First-principles data

1. cubic BaSnO₃ [Pm3̄m, No. 221]: DD-r2SCANH calculated widest DOS gap near the Fermi level EF 3.713 eV, calculated electronic gap between occupied and empty levels 3.713 eV; vs lab value: band gap = 3.1 eV (perovskite)
2. Cr3PdN [R-3m], Sn substituting for Pd, 1 in 7: HSE06 (remark: not the ground state; doubtful) ΔE_sub 0.1 eV
3. Rb₂CaZn₂Se₄(010) surface [C2/m, No. 12], 6.2 Å thick: HSE06 surface energy 0.5 J m-2
4. Heusler TiCo2Al [Fm-3m]: optB88-vdW electronic DOS in a window of about ±0.4 eV centered on the Fermi energy 0.578 states/eV per atom, DOS spin polarization near EF 42.67 %, largest single-site spin moment (m_max) 0.580 Bohr magnetons; vs lab value: ordered moment = 0.35 μB (for Co)
5. La4Sn3 [I-43d]: r2SCAN (remark: doubtful: the average over energy may be far from the value at the Fermi level itself, and can even change the other way) electronic DOS in a window of about ±0.4 eV centered on the Fermi energy 0.506 states/eV per atom
6. MnFe2Co2 [Fmmm]: PBEsol mean atomic volume 11 Å³/atom
7. GeBiTe₃ [P2₁/m, No. 11], Si on the Bi site, 25% Si-doped: HSE06 electronic DOS in a window of about ±0.4 eV centered on the Fermi energy 0.391 states/eV per atom
8. SrMgAl₄(101̄0) surface [P6/mmm, No. 191], 16.1 Å thick: HSE06 calculated band gap Eg 0.0 eV
9. Ti₃Al₇(110) surface [C2/m, No. 12], 15.0 Å thick: r2SCAN+rVV10 (remark: doubtful: it includes the strain energy of another functional's geometry) surface energy 2.0 J m-2
10. WRu₃ [I4/mmm, No. 139]: PBEsol (remark: without LO-TO splitting) highest phonon wavenumber at q = 0 (without LO–TO splitting) 206 cm⁻¹
11. Pb₂CdSe₂Te(010) surface [Immm, No. 71], 9.1 Å thick: r2SCAN surface energy 0.3 J m-2
12. TiGe₃O₈ [P2/m, No. 10], neutral antisite Ge on the Ti sublattice, 48-atom cell, chemical potentials of the pure elements: PBEsol formation energy 4.3 eV